DFT results

- Hf2Si [#140]: DFT-PBEsol phonon-limited basal-plane resistivity at room temperature 34.05 μΩ cm, c-axis electron-phonon resistivity at room temperature 13.56 μΩ cm, electron-phonon coupling parameter 0.248, 300 K electron mean free path 9.328 nm
- TaTiC2 [#115], in the unit cell of TaSiC2: DFT-PBEsol phonon-limited basal-plane resistivity at room temperature 16.68 μΩ cm, c-axis electron-phonon resistivity at room temperature 19.62 μΩ cm, electron-phonon coupling parameter 0.438, 300 K electron mean free path 7.406 nm
- Ti2AlN [#194], ε_biax = -0.5% in the (0001) plane: DFT-PBEsol phonon-limited basal-plane resistivity at room temperature 16.10 μΩ cm, c-axis electron-phonon resistivity at room temperature 22.31 μΩ cm, electron-phonon coupling parameter 0.259, 300 K electron mean free path 8.917 nm; vs measured: unstrained Ti2AlN (P63/mmc): resistivity = 34.3 μΩ cm (300 K, residual resistivity ratio 2.8), resistivity = 39 μΩ cm (295 K)
- ZrNbCN [#156], in the unit cell of VNbCN: DFT (r2SCAN) phonon-limited basal-plane resistivity at room temperature 15.48 μΩ cm, c-axis electron-phonon resistivity at room temperature 9.334 μΩ cm, electron-phonon coupling parameter 0.260, 300 K electron mean free path 16.20 nm
- MoVC [#156], in the unit cell of TaVC: DFT (r2SCAN) phonon-limited basal-plane resistivity at room temperature 16.90 μΩ cm, c-axis electron-phonon resistivity at room temperature 13.20 μΩ cm, electron-phonon coupling parameter 0.357, 300 K electron mean free path 6.628 nm
- LaCuSi [#194]: DFT-PBEsol phonon-limited basal-plane resistivity at room temperature 37.23 μΩ cm, c-axis electron-phonon resistivity at room temperature 148.4 μΩ cm, electron-phonon coupling parameter 0.273, 300 K electron mean free path 8.162 nm
- CsAu2 [#191]: DFT-PBEsol phonon-limited basal-plane resistivity at room temperature 10.17 μΩ cm, c-axis electron-phonon resistivity at room temperature 285.0 μΩ cm, 300 K electron mean free path 17.57 nm
- bcc Rb, ε_biax = +2.4% in the (111) plane: DFT (r2SCAN) phonon-limited basal-plane resistivity at room temperature 6.442 μΩ cm, c-axis electron-phonon resistivity at room temperature 5.847 μΩ cm, electron-phonon coupling parameter 0.115, 300 K electron mean free path 43.68 nm; vs measured: unstrained Rb (bcc, Im-3m): resistivity = 12.5 μΩ cm (293.15 K), resistivity = 13.1 μΩ cm (298 K)
- AlB2-type HfB2, -0.8% [0001] uniaxial strain: DFT (r2SCAN) phonon-limited basal-plane resistivity at room temperature 4.594 μΩ cm, c-axis electron-phonon resistivity at room temperature 5.607 μΩ cm, electron-phonon coupling parameter 0.133, 300 K electron mean free path 47.10 nm; vs measured: unstrained HfB2 (P6/mmm): resistivity = 10 μΩ cm
- WC-type MoC, under an applied pressure of 15 GPa: DFT (r2SCAN) phonon-limited basal-plane resistivity at room temperature 6.603 μΩ cm, c-axis electron-phonon resistivity at room temperature 8.343 μΩ cm, electron-phonon coupling parameter 0.173, 300 K electron mean free path 25.95 nm; vs measured: MoC (hexagonal) at ambient pressure: resistivity = 50 μΩ cm; MoC (phase not stated) at ambient pressure: electron–phonon coupling constant = 0.67
- WMoN2 [P-6m2], on the lattice of TiMoN2: DFT-PBEsol phonon-limited basal-plane resistivity at room temperature 21.34 μΩ cm, c-axis electron-phonon resistivity at room temperature 14.48 μΩ cm, electron-phonon coupling parameter 1.163, 300 K electron mean free path 3.194 nm
- Al [Fm-3m], +1.5% biaxial strain in the (001) plane, other dimensions held: DFT-PBEsol phonon-limited basal-plane resistivity at room temperature 2.590 μΩ cm, c-axis electron-phonon resistivity at room temperature 2.626 μΩ cm, electron-phonon coupling parameter 0.454, 300 K electron mean free path 20.49 nm; vs measured: unstrained Al (Fm-3m): resistivity = 2.7 μΩ cm, resistivity = 2.655 μΩ cm (293 K, 99.99+% pure), electron–phonon coupling constant = 0.38 (by McMillan's formula, inverted McMillan formula from Tc and the Debye temperature)
- NbSiAs [#129], under an applied pressure of 4 GPa: DFT-PBEsol phonon-limited basal-plane resistivity at room temperature 31.20 μΩ cm, c-axis electron-phonon resistivity at room temperature 37.98 μΩ cm, electron-phonon coupling parameter 0.160, 300 K electron mean free path 15.40 nm; vs measured: NbSiAs (P4/nmm) at ambient pressure: resistivity = 410 μΩ cm (300 K)
- alpha-Sc: DFT-PBEsol phonon-limited basal-plane resistivity at room temperature 62.59 μΩ cm, c-axis electron-phonon resistivity at room temperature 24.56 μΩ cm, electron-phonon coupling parameter 0.501, 300 K electron mean free path 2.281 nm; vs measured: resistivity = 64.2 μΩ cm (α, hcp (A3), in the basal plane, 298 K), resistivity = 26.9 μΩ cm (α, single crystal, along c, 298 K)
- W [Im-3m], +2% biaxial strain in the (111) plane, other dimensions held: DFT-PBEsol phonon-limited basal-plane resistivity at room temperature 6.258 μΩ cm, c-axis electron-phonon resistivity at room temperature 6.064 μΩ cm, electron-phonon coupling parameter 0.314, 300 K electron mean free path 15.40 nm; vs measured: unstrained W (Im-3m): resistivity = 5.51 μΩ cm (wire-table value), resistivity = 5.5 μΩ cm (bulk value); unstrained W (bcc, Im-3m): electron–phonon coupling constant = 0.25
- ScAuGe [#186]: DFT-PBEsol (remark: doubtful) phonon-limited basal-plane resistivity at room temperature 41.89 μΩ cm, c-axis electron-phonon resistivity at room temperature 121.4 μΩ cm, electron-phonon coupling parameter 0.280, 300 K electron mean free path 48.06 nm; vs measured: resistivity = 60 μΩ cm (polycrystal, 300 K)
- bcc Ta, ε_biax = +0.75% in the (001) plane: DFT (r2SCAN) phonon-limited basal-plane resistivity at room temperature 14.94 μΩ cm, c-axis electron-phonon resistivity at room temperature 14.46 μΩ cm, electron-phonon coupling parameter 1.038, 300 K electron mean free path 3.290 nm; vs measured: unstrained Ta (Im-3m): resistivity = 13.4 μΩ cm (293 K), resistivity = 13.5 μΩ cm (298 K), electron–phonon coupling constant = 0.69 (empirical, from tunnelling, Tc and specific heat)
- ScSe [#194]: DFT-PBEsol phonon-limited basal-plane resistivity at room temperature 40.46 μΩ cm, c-axis electron-phonon resistivity at room temperature 27.55 μΩ cm, electron-phonon coupling parameter 0.354, 300 K electron mean free path 4.677 nm
- WC-type NbN, under an applied pressure of 1.5 GPa: DFT-PBEsol (remark: doubtful) phonon-limited basal-plane resistivity at room temperature 26.76 μΩ cm, c-axis electron-phonon resistivity at room temperature 38.03 μΩ cm, electron-phonon coupling parameter 0.101, 300 K electron mean free path 21.41 nm; vs measured: NbN (Fm-3m) at ambient pressure: electron–phonon coupling constant = 0.906 (by McMillan's formula); NbN (phase not stated) at ambient pressure: resistivity = 78 μΩ cm, resistivity = 58 μΩ cm
- B1 TaC, +1.2% [001] uniaxial strain: DFT-PBEsol phonon-limited basal-plane resistivity at room temperature 14.88 μΩ cm, c-axis electron-phonon resistivity at room temperature 18.24 μΩ cm, electron-phonon coupling parameter 0.795, 300 K electron mean free path 4.524 nm; vs measured: unstrained TaC (Fm-3m): electron–phonon coupling constant = 0.62; unstrained TaC (fcc, Fm-3m): resistivity = 30 μΩ cm (pyrolytic deposit), resistivity = 30 μΩ cm (293 K)
- beta1-Ni3Si, +0.8% [111] uniaxial strain: DFT-PBEsol (remark: doubtful) phonon-limited basal-plane resistivity at room temperature 37.01 μΩ cm, c-axis electron-phonon resistivity at room temperature 37.75 μΩ cm, electron-phonon coupling parameter 0.111, 300 K electron mean free path 10.68 nm; vs measured: unstrained Ni3Si (Pm-3m): resistivity = 93 μΩ cm (293 K), resistivity = 80 μΩ cm (295 K, lower end of the range 80–90 quoted in a review's table)
- Ta2Si [I4/mcm]: DFT-PBEsol phonon-limited basal-plane resistivity at room temperature 45.14 μΩ cm, c-axis electron-phonon resistivity at room temperature 27.31 μΩ cm, electron-phonon coupling parameter 0.370, 300 K electron mean free path 5.305 nm; vs measured: resistivity = 124 μΩ cm (C16)